Calculated properties

When RbCa2O6I [R-3] is calculated with r2SCAN, the E_f is -1.9 eV atom⁻¹.

When ScHf3Zr2 [P-62m] is calculated with r2SCAN, the E_f is 0.0 eV atom⁻¹.

We ran PBEsol on AgAuTe2 [P3m1] and found that its E_f is 0.1 eV atom⁻¹.

We ran BEEF-vdW on BiScO2S [P4mm] (remark: without LO-TO splitting) and found that its top zone-centre optical mode is 505 cm⁻¹.

When Cs2MgZnAg2Se4 [C222] is calculated with r2SCAN, the E_f is -1.0 eV atom⁻¹.

We ran r2SCAN on copper scandium oxide [C2/m] and found that its volume per atom is 13 Å³ per atom. In the lab, CuScO2 (P63/mmc) shows a volume of 12.78 Å³/atom (200 K, diffraction).

When TiIrGa5 [P4/mmm] is calculated with PBEsol, the C33 is 190.7 GPa, the C44 is 45.72 GPa, the Poisson's ratio (Voigt–Reuss–Hill average) is 0.346, the isotropic aggregate V_P is 4.526 km s⁻¹, the v_t (polycrystal) is 2.198 km s⁻¹ and the Debye temperature from elastic wave velocities is 291.8 K.

We ran PBEsol on LiInSSe [I212121] (remark: without LO-TO splitting) and found that its top zone-centre optical mode is 365 cm⁻¹.

When B1 barium telluride (+0.75% isotropic strain within the (001) plane) is calculated with r2SCAN, the lowest zone-center optical phonon frequency (negative if imaginary) is 88.61 cm⁻¹, the lattice thermal conductivity (κ_xx + κ_yy + κ_zz)/3 at 300 K is 7.623 W/mK, the basal-plane (⊥ c) lattice thermal conductivity at T = 300 K is 7.334 W/mK, the phonon thermal conductivity along the c-axis at 300 K is 8.201 W/mK and the κ_l,avg (300 K, no isotope scattering) is 7.879 W/mK.

When NaSbN2 [R-3m] is calculated with PET-OMAD-S (machine-learned potential), the volume per atom is 13 Å³ per atom.

When AuLiCuPSe4 [I-4] (+0.5% strain applied along the [001] axis) is calculated with r2SCAN+SOC, the E_strain is 0.052 meV/atom and the uniaxial stress σ (positive in tension) is 0.147 GPa.

When epsilon-indium monoselenide [P-6m2] is calculated with HSE06+D3(BJ), the calculated smallest direct gap is 1.166 eV. As measured, InSe (P-6m2) has a band gap of 1.31 eV (4 K, near-band-edge photoluminescence peak).

We ran HSE06 on AlWN3 [P21/m] (remark: doubtful: it includes the strain energy of another functional's geometry) and found that its E_f is -0.5 eV atom⁻¹.

When α-PbO2-type germania [Pbcn] is calculated with r2SCAN+D3(BJ)-ATM, the ε_s is 13. As measured, GeO2 (P42/mnm) has a static permittivity of 14.5 (single crystal, in the basal plane, infrared reflectance).

We ran PBEsol on CsMgH3 [R-3m] and found that its ε_s is 8.

When zirconium disilicide [P6222] is calculated with r2SCAN, the electrical resistivity at 300 K is 26 μΩ·cm. In the lab, ZrSi2 (Cmcm) shows a resistivity of 35 μΩ cm (295 K).

When Bi3S3O2 [I4/mmm] (+3% strain applied along the [100] axis) is calculated with r2SCAN+D3(BJ), the volume per atom is 21 Å³ per atom. In experiments on unstrained Bi3S3O2 (I4/mmm), the volume is 20.31 Å³/atom (diffraction).

When ScNi4Ga [F-43m] is calculated with WC, the density of states N(E) averaged over approximately E_F ± 0.2 eV is 0.725 states/eV per atom.

We ran HISS on BaSr3SnGe3 [Pmm2] and found that its volume per atom is 31 Å³ per atom.

We ran MS2 on HfMoSi [P-62m] and found that its volume per atom is 16 Å³ per atom.

When Rb2Li2PbO4 [C2/m] is calculated with PBEsol, the volume per atom is 14 Å³ per atom.

We ran r2SCAN on BiTeF [P63mc] (-2% isotropic strain within the (0001) plane) and found that its lowest zone-center optical phonon frequency (negative if imaginary) is 10.57 cm⁻¹, its orientationally averaged electronic relative permittivity ε_r,∞ is 8.001 and its long-wavelength refractive index n_∞ averaged over polarisation directions is 2.829.

We ran mBEEF on Ba2SrIn3Sn3H3 [R3] and found that its E_f is -0.5 eV atom⁻¹.

We ran GFN1-xTB (tight binding) on B2PAs [I-42d] ((100) in-plane biaxial strain of +1.6%, no out-of-plane cell relaxation) and found that its E_strain is 7.363 meV/atom and its direction-averaged in-plane stress σ_ip (positive for tension) is 5.693 GPa.

When CuIn2PSe2 [I-4m2] (pressure: 8 GPa) is calculated with r2SCAN, the a-axis length is 4.021 Å, the lattice parameter c is 16.78 Å, the ρ is 5.899 g/cm3, the average nearest-neighbor distance is 2.405 Å, the minimum first-shell distance around P is 2.471 Å and the longest P bond length in the first coordination shell is 2.471 Å.

When BeCN2 [I-4m2] (under uniaxial strain of +2% in the [001] direction, other dimensions fixed) is calculated with PET-OMat-S (machine-learned potential) (remark: without LO-TO splitting), the top zone-centre optical mode is 2105 cm⁻¹.

When ordered GaP0.2As0.6Sb0.2 [R3m] is calculated with TASK, the calculated smallest direct gap is 0.565 eV.

When ordered LaCuGe0.5Sn0.5 [P-6m2] is calculated with SevenNet-l3i5 (machine-learned potential), the lowest zone-center optical phonon frequency (negative if imaginary) is -29.24 cm⁻¹.

When YCuOS [R-3m] is calculated with r2SCAN, the E_f is -2.3 eV atom⁻¹.

When ordered Mg0.2Hg0.6Zn0.2S [R3m] is calculated with r2SCAN, the ρ is 5.891 g/cm3, the average nearest-neighbor distance is 2.465 Å, the a-axis length is 4.064 Å, the lattice parameter c is 50.35 Å and the average nearest-neighbor distance at the 4-coordinate Mg site is 2.460 Å.

When In2NP [P3m1] (-0.75% isotropic strain within the (0001) plane) is calculated with SevenNet-0+D3(BJ) (machine-learned potential), the volume per atom is 20 Å³ per atom.

When CsMgAuSe2 [Cmme] is calculated with r2SCAN, the volume per atom is 30 Å³ per atom.